Calculated properties

## rhombohedral thallium metaborate (R$\bar{3}$c)
r2SCAN results
volume: 16 A^3/atom
observed: TlBO2 (P41): volume 15.91 Å³/atom (diffraction)